DFT results

Ba4Ta2O9 (P63/m), +1.2% uniaxial strain along [1-100] / LC-ωPBE / computed smallest direct gap 11.06 eV
LaAuO$_{3}$ (Ama2) / r2SCAN0 / computed smallest direct gap 4.439 eV
ε-iron monosilicide / M06-SX / computed smallest direct gap 2.073 eV; vs observed: smallest direct gap = 0.07 eV (cubic FeSi (B20), single crystal, 7 K, spectroscopic ellipsometry)
C$_{11}$H$_{17}$NSe$_{3}$ (P1) / evGW@r2SCAN / computed smallest direct gap 5.887 eV
CuAu-ordered copper indium disulfide, +1.6% (001) biaxial strain, out-of-plane dimension fixed / HSE06 / computed smallest direct gap 1.139 eV / median energy of the optical transitions 6.301 eV / energy relative to the unstrained cell 4.113 meV/atom / mean in-plane stress, positive in tension 2.172 GPa; vs observed: unstrained CuInS2 (chalcopyrite, I-42d): band gap = 1.5 eV (298 K)
Mg$_{2}$PbCl$_{6}$ (P$\bar{3}$1m), under biaxial strain of +3% in the (0001) plane / RS-DDH / computed smallest direct gap 6.125 eV
calcium ferrite-type CaAl$_{2}$O$_{4}$ (Pnma), at a pressure of 16 GPa / HSE06 / computed smallest direct gap 6.826 eV / hole mass (harmonic mean over directions) 1.267 m_e
C$_{7}$H$_{6}$Cl$_{4}$N$_{2}$O$_{2}$ (Cc), at a pressure of 4 GPa / r2SCAN / computed smallest direct gap 2.968 eV
Sr$_{3}$Bi$_{2}$S$_{6}$ (R$\bar{3}$m), cell parameters taken from Sr$_{3}$Bi$_{2}$Se$_{6}$ / HSE06+D3 (remark: doubtful: a control may not isolate what it is meant to, or may not be quite as described) / computed smallest direct gap 2.276 eV
Sr$_{5}$N$_{2}$Se$_{2}$ (C2/m), under biaxial strain of +3% in the (001) plane / GLLB-SC / computed smallest direct gap 2.494 eV
PbCd2STe2 (Imm2), +1% biaxial strain in the (001) plane / DD-PBE0 / computed smallest direct gap 1.838 eV
SrLiAs (P6$_{3}$/mmc) / HSE06 / computed smallest direct gap 1.935 eV
C$_{4}$H$_{11}$NO$_{2}$Te (Pmn2$_{1}$) / LDA / computed smallest direct gap 2.517 eV
CSe$_{2}$ (carbon diselenide) (P4$_{2}$/mnm), at a pressure of 0.5 GPa / rVV10 / computed smallest direct gap 1.832 eV
La$_{3}$CuZrS$_{7}$ (P6$_{3}$), under biaxial strain of +1.2% in the (10$\bar{1}$0) plane / HSE06 / computed smallest direct gap 2.888 eV / hole mass (harmonic mean over directions) 1.276 m_e / energy relative to the unstrained cell 1.529 meV/atom / mean in-plane stress, positive in tension 0.781 GPa
Lu$_{2}$S$_{3}$ (lutetium sesquisulfide) (Pnma), -1% [001] uniaxial strain / HSE06 / computed smallest direct gap 1.508 eV
BaSrSbBr (R3m) / PBEsol+D3(BJ) / computed smallest direct gap 0.926 eV
Cs$_{2}$GeClBr$_{5}$ (I4mm) / CAM-B3LYP / computed smallest direct gap 5.002 eV
LuAlB2O6 (R-3), +2.4% biaxial strain in the (0001) plane, other dimensions held / HSE06 / computed smallest direct gap 7.524 eV / median energy of the optical transitions 13.59 eV / energy relative to the unstrained cell 16.54 meV/atom / mean in-plane stress, positive in tension 11.51 GPa
GaF$_{3}$ (gallium(III) fluoride) (R$\bar{3}$c) / PBEsol / computed smallest direct gap 4.989 eV; vs observed: band gap = 9.8 eV
rubidium potassium thallium iodide (RbK2Tl3I6) (C2/m) / PBEsol / computed smallest direct gap 2.871 eV
ZrTiS$_{4}$ (P2/m), under biaxial strain of -3% in the (100) plane / HSE06+D3 / computed smallest direct gap 0.838 eV / energy relative to the unstrained cell 23.11 meV/atom / mean in-plane stress, positive in tension -5.790 GPa
RbCuF6 (R-3) / HSE06 (remark: doubtful: two programs disagree under PBEsol) / computed smallest direct gap 2.926 eV
Zn$_{2}$SSe (I$\bar{4}$2d) / DD-r2SCANH / computed smallest direct gap 3.247 eV
Sn$_{3}$SiS$_{4}$Se$_{4}$ (P2/m), under biaxial strain of +1.5% in the (100) plane / rev-vdW-DF2 / computed smallest direct gap 0.756 eV
CaOF (C2/m), under biaxial strain of +2.4% in the (001) plane / HSE06 / computed smallest direct gap 6.213 eV / energy relative to the unstrained cell 6.377 meV/atom / mean in-plane stress, positive in tension 3.137 GPa
KNiO6I (P312), +1.2% uniaxial strain along [0001] / LDA / computed smallest direct gap 1.331 eV
triclinic disilver dimolybdate, +2% (100) biaxial strain, out-of-plane dimension fixed / HSE06 / computed smallest direct gap 3.626 eV / energy relative to the unstrained cell 3.171 meV/atom / mean in-plane stress, positive in tension 1.743 GPa; vs observed: unstrained Ag2Mo2O7 (P-1): smallest direct gap = 2.71 eV (diffuse reflectance)
C$_{10}$H$_{22}$Cl$_{4}$Se$_{2}$Sn (C2/c), at a pressure of 0.5 GPa / r2SCANh / computed smallest direct gap 3.973 eV
wolframite indium orthotantalate, under biaxial strain of -1% in the (010) plane / DD-RSH-CAM / computed smallest direct gap 6.547 eV / median energy of the optical transitions 11.19 eV
GaSeBr$_{7}$ (Pc), +1% [100] uniaxial strain / PBEsol0 / computed smallest direct gap 3.872 eV
K$_{2}$CdTiO$_{4}$ (I$\bar{4}$) / r2SCAN+D3(BJ) / computed smallest direct gap 4.018 eV